With DFT (PBEsol), we obtain for a neutral silver interstitial (Ag_i) in Fr2AgGaF6 in Fm-3m, no. 225 (30-atom host supercell) a computed max. energy gap near E_F of 1.715 eV and a computed electronic gap between occupied and empty levels of 0.000 eV.
With hybrid DFT (HSE06), we obtain for iron at the zinc position (FeZn) (site 1 of 3) in Hg2Zn3Se5 in Cm, no. 8 (sublattice concentration 1/9) a computed max. energy gap near E_F of 0.747 eV, a computed electronic gap between occupied and empty levels of 0.747 eV, a net spin magnetization integrated over the cell of 4 μ_B and a largest on-site spin moment of 3.550 μ_B.
With DFT (LDA), we obtain for selenium at the tellurium position (SeTe) in CsRbHgTe in F-43m, no. 216 (sublattice concentration 1/8) a computed max. energy gap near E_F of 1.674 eV and a computed electronic gap between occupied and empty levels of 1.674 eV.
With MS0, we obtain for Mg3Cd3Se2Te4 in P3m1, no. 156 a computed max. energy gap near E_F of 1.346 eV and a computed electronic gap between occupied and empty levels of 1.346 eV.
With DD-r2SCANH, we obtain for gallium at the lead position (GaPb) in LiPbBr3 in P2_1/m, no. 11 (sublattice concentration 1/6) (remark: doubtful) a computed max. energy gap near E_F of 2.349 eV.
With r2SCANh, we obtain for a neutral H vacancy in CsH in P-6m2 (36-atom cell) a computed max. energy gap near E_F of 2.153 eV, a computed electronic gap between occupied and empty levels of 1.236 eV, a net spin magnetization integrated over the cell of 1 μ_B and a largest on-site spin moment of 0.018 μ_B. Measurements on CsH (Fm-3m) find a band gap of 4.4 eV (at zero pressure).
With hybrid DFT (HSE06), we obtain for silicon at the antimony position (SiSb) in Zn2Sn2P3Sb in C2, no. 5 (sublattice concentration 1/4) (remark: doubtful: the k-mesh, or the interpolation on it, may be too coarse) a computed max. energy gap near E_F of 0.937 eV.
With hybrid DFT (HSE06), we obtain for cadmium at the aluminum position (CdAl) in monoclinic aluminum niobate (sublattice concentration 1/6) a computed max. energy gap near E_F of 3.168 eV, a computed electronic gap between occupied and empty levels of 1.743 eV, a net spin magnetization integrated over the cell of 1 μ_B and a largest on-site spin moment of 0.672 μ_B.
Calculations on Ga5Al2P7 in Cm, no. 8 with DD-PBE0 yield a computed max. energy gap near E_F of 2.212 eV and a computed electronic gap between occupied and empty levels of 2.212 eV.
With HSE06+D3(BJ), we obtain for AlSCl in P2_1/m, no. 11 a computed max. energy gap near E_F of 4.949 eV and a computed electronic gap between occupied and empty levels of 4.949 eV.
Calculations on a neutral selenium vacancy (VSe) (next to 1 Mg and 3 Zn) in MgZn4Se5 in I-4, no. 82 (30-atom host supercell) with r2SCAN+D3(BJ) yield a computed max. energy gap near E_F of 2.405 eV and a computed electronic gap between occupied and empty levels of 2.405 eV.
Calculations on Ca3GeN3 in R-3, no. 148 with DFT (PBEsol) (remark: doubtful) yield a computed max. energy gap near E_F of 0.643 eV.
With r2SCAN0, we obtain for Ba2LaTaO6 in R-3, no. 148 a computed max. energy gap near E_F of 6.252 eV and a computed electronic gap between occupied and empty levels of 6.252 eV.
With evGW@r2SCAN, we obtain for S substituting for Te (site 2 of 2) in Ba4SeTe3 in Pmmm (1 in 12) a computed max. energy gap near E_F of 2.836 eV and a computed electronic gap between occupied and empty levels of 2.836 eV.
With hybrid DFT (HSE06), we obtain for Al4PAs3 in Pmn21 a computed max. energy gap near E_F of 2.023 eV and a computed electronic gap between occupied and empty levels of 2.023 eV.
With hybrid DFT (HSE06), we obtain for W2MoTe6 in P-6m2, no. 187 a computed max. energy gap near E_F of 1.231 eV and a computed electronic gap between occupied and empty levels of 1.231 eV.
Calculations on phosphorus at the sulfur position (PS) (site 1 of 5) in Cs2Ba3Cu2Sb2S10 in P-1, no. 2 (sublattice concentration 1/20) with DD-r2SCANH (remark: doubtful) yield a computed max. energy gap near E_F of 1.678 eV.
Calculations on InGaAl2N4 in P3m1, no. 156 with hybrid DFT (HSE06) yield a computed max. energy gap near E_F of 2.233 eV and a computed electronic gap between occupied and empty levels of 2.233 eV.
Calculations on TiSn2PtSe8 in P3m1, no. 156 with hybrid DFT (HSE06) yield a computed max. energy gap near E_F of 0.369 eV and a computed electronic gap between occupied and empty levels of 0.369 eV.
Calculations on HfNb3O6 in R-3, no. 148 with DD-r2SCANH yield a computed max. energy gap near E_F of 2.379 eV and a computed electronic gap between occupied and empty levels of 2.379 eV.
With DD-PBE0, we obtain for a neutral fluorine vacancy (VF) in Rb2SiH5F in I4mm, no. 107 (36-atom host supercell) (remark: doubtful) a computed max. energy gap near E_F of 2.673 eV.
With DFT (PBEsol), we obtain for tin at the gallium position (Sn_Ga) in GaVO4 (gallium vanadate) in Cmcm, no. 63 (sublattice concentration 1/6) a computed max. energy gap near E_F of 2.696 eV and a computed electronic gap between occupied and empty levels of 0.035 eV.
Calculations on neutral antisite Te on the Au sublattice in K5AuO2Te in P4/mmm (36 atoms per supercell) with optB86b-vdW yield a computed max. energy gap near E_F of 1.560 eV and a computed electronic gap between occupied and empty levels of 0.000 eV.
Calculations on Ta substituting for Hf in YAgHfS4 in Imma (25% Ta) with mBEEF yield a computed max. energy gap near E_F of 0.693 eV and a computed electronic gap between occupied and empty levels of 0.000 eV.
Calculations on sodium at the barium position (NaBa) (site 3 of 3) in Ba5Nb4O15 in P-3m1, no. 164 (sublattice concentration 1/5) with hybrid DFT (HSE06) yield a computed max. energy gap near E_F of 3.428 eV, a computed electronic gap between occupied and empty levels of 0.000 eV, a net spin magnetization integrated over the cell of 1 μ_B and a largest on-site spin moment of 0.309 μ_B. Measurements on undoped Ba5Nb4O15 (layered perovskite, P-3m1) find a band gap of 3.85 eV.
With PBE0@PBE, we obtain for a neutral chlorine vacancy (VCl) in vacancy-ordered double perovskite cesium tellurium chloride (36-atom host supercell) a computed max. energy gap near E_F of 2.276 eV, a computed electronic gap between occupied and empty levels of 2.276 eV, a net spin magnetization integrated over the cell of 0.999 μ_B and a largest on-site spin moment of 0.288 μ_B. As measured, undoped Cs2TeCl6 (Fm-3m) has an optical gap of 2.51 eV (powder, optical absorption edge).
Calculations on germanium at the aluminum position (GeAl) in SrBi2Al2O7 in R32, no. 155 (sublattice concentration 1/8) with hybrid DFT (HSE06) yield a computed max. energy gap near E_F of 3.671 eV, a net spin magnetization integrated over the cell of 1 μ_B and a largest on-site spin moment of 0.096 μ_B.
With DFT (PBEsol), we obtain for silicon at the germanium position (SiGe) in Mg2Ge2PAs3 in C2, no. 5 (sublattice concentration 1/8) a computed max. energy gap near E_F of 1.013 eV and a computed electronic gap between occupied and empty levels of 1.013 eV.
Calculations on a neutral Rb vacancy in Rb2HfClBr5 in I4mm (36-atom cell) with TASK yield a computed max. energy gap near E_F of 4.452 eV.
Calculations on sodium at the strontium position (NaSr) in LiSrBi in Pnma, no. 62 (sublattice concentration 1/8) with hybrid DFT (HSE06) yield a computed max. energy gap near E_F of 1.049 eV and a computed electronic gap between occupied and empty levels of 0.000 eV.
With DFT (r2SCAN), we obtain for MgS (magnesium sulfide) in Pmmn, no. 59 a computed max. energy gap near E_F of 4.022 eV and a computed electronic gap between occupied and empty levels of 4.022 eV.
Calculations on silicon at the sulfur position (SiS) in α-germanium monosulfide (doped with 6.25% silicon) with DFT (LDA) (remark: doubtful) yield a computed max. energy gap near E_F of 0.326 eV. In experiments on undoped GeS (Pnma), the band gap is 1.59 eV (single crystal, room-temperature absorption).